First-principles data

MgTe (Fm-3m), at 0.5 GPa by MN12-SX -> computed smallest direct gap 3.461 eV [expt.: MgTe (F-43m) at ambient pressure: band gap 3.5 eV (quoted in the Experimental column of Table 1)]
MgHg4STe4 (I-4m2), -1.5% equibiaxial strain in (001) by HSE -> computed smallest direct gap 0.465 eV, energy relative to the unstrained cell 2.059 meV/atom, mean in-plane stress, positive in tension -0.672 GPa
CsNaCdS2 (I-4m2) by HSE -> computed smallest direct gap 2.748 eV
CaAlSiN3 (P21) by evGW0@r²SCAN -> computed smallest direct gap 5.588 eV [expt.: CaAlSiN3 (orthorhombic, Cmc21): band gap 4.91 eV]
CaFe2O4-type SrIn2O4 by HSE -> computed smallest direct gap 3.535 eV [expt.: band gap 3.6 eV (tunnel structure)]
AuCuHgSiS4 (I-4) by HSE -> computed smallest direct gap 1.198 eV, hole mass (harmonic mean over directions) 0.415 m_e
MgV2O6 (C2/m) by PBE0-1/3 (remark: doubtful: a label or description may not fit the structure that was computed) -> computed smallest direct gap 5.923 eV
Sc2InYN4 (Cmmm) by r²SCAN -> computed smallest direct gap 1.147 eV
RbAgSnCl6 (P312) by TASK -> computed smallest direct gap 2.843 eV
YAgPb2S4 (P2/m), on the lattice of YAgSn2S4 by RS-DDH -> computed smallest direct gap 1.830 eV
Hg3Zn2Te5 (I-4m2) by B3PW91 -> computed smallest direct gap 0.901 eV
chalcopyrite MgSiP2 (I-42d) by HSE -> computed smallest direct gap 2.008 eV [expt.: band gap 2.34 eV (chalcopyrite, UV-vis-NIR transmittance)]
KRbPdO2 (C2/m) by DFT-LDA -> computed smallest direct gap 1.454 eV
ScRhSe (F-43m) by r²SCAN0 -> computed smallest direct gap 0.922 eV
YHfTaO6 (P42nm) by HSE -> computed smallest direct gap 5.168 eV
CsBrCl2 (R-3m) by r²SCAN -> computed smallest direct gap 2.924 eV
Y2Se3 (C2/c) by PBEsol0 -> computed smallest direct gap 2.861 eV
Pb3HgSe2Te2 (R3m) by OFR2 -> computed smallest direct gap 0.822 eV
Fr2Na3Cl5 (C2/m) by HSE -> computed smallest direct gap 5.683 eV
SrCO3 (R3m), under uniaxial strain of +0.75% in the [0001] direction by PBE0-1/3 -> computed smallest direct gap 8.039 eV, energy relative to the unstrained cell -0.017 meV/atom, uniaxial stress, positive in tension 0.340 GPa
BaWSe4 (I41/amd) by HSE -> computed smallest direct gap 1.710 eV
K3GeSe3 (C2/m) by HSE -> computed smallest direct gap 2.858 eV
RbNbS2 (P-6m2), on the lattice of KNbS2 by SCAN -> computed smallest direct gap 1.244 eV
Mo2SSe2Te (R3m), +2.4% biaxial strain in the (0001) plane, other dimensions held by GGA-PBEsol (remark: doubtful: the gap is so narrow that the bands may be crossed or inverted) -> computed smallest direct gap 0.468 eV
CaTlSbBr2Cl4 (C2), -3% uniaxial strain along [001] by HSE -> computed smallest direct gap 3.893 eV
PbCdSSe (R3m) by HSE -> computed smallest direct gap 1.504 eV
Ba2SrCaO4 (P2/m), +3.6% shear strain between [100] and [010] by WC -> computed smallest direct gap 2.248 eV
Al2PSb (R3m), -1.2% equibiaxial strain in (0001) by TASK -> computed smallest direct gap 1.793 eV
MgZnCuInS4 (I-4) by revPBE0 -> computed smallest direct gap 2.996 eV
Al2Ga3P4Sb (R3m) by HSE -> computed smallest direct gap 0.661 eV, hole mass (harmonic mean over directions) 0.220 m_e
InAl2P3 (I-4m2), +3% [001] uniaxial strain, lateral dimensions fixed by DSH -> computed smallest direct gap 2.703 eV
Si3GeSn2 (I-4m2), ε_biax = +3% in the (001) plane, all other strains zero by HSE -> computed smallest direct gap 0.542 eV